Computed values

Formula; Symmetry; Case; Theory; Remark; Calculated VBM–CBM gap [eV]; lab value
Ni2HfSi2; I4/mmm; (100) surface plane, 3.7 Å film; GGA-PBEsol; -; 0.0; -
ordered Sn0.5Ge0.5Sb2Te4; C2/m; -; HSE06@PBE; doubtful: the step to a band edge, which was taken from another method's bands, may not hold here; 0.3; -
chromium silicon telluride; R-3; -; r²SCAN+rVV10; -; 0.5; band gap 0.4 eV (layered rhombohedral R-3, single crystal, 300 K, UV-visible absorption)
HgP4; P21/c; -; PBE0@PBE; -; 1.8; -
InSc2N3; P3m1; (11-20) surface, 5.2 Å film; GGA-PBE; -; 1.1; -
Zr; -; (11-20) film, about 8 Å thick; WC; -; 0.0; -
PbSnO2; P4/nmm; sheet, 4 layers; PBE0@PBE; -; 2.1; -
GeSSe; P3m1; two-dimensional structure, 4 layers; HSEsol; doubtful: the step to a band edge, which was taken from another method's bands, may not hold here; 0.2; -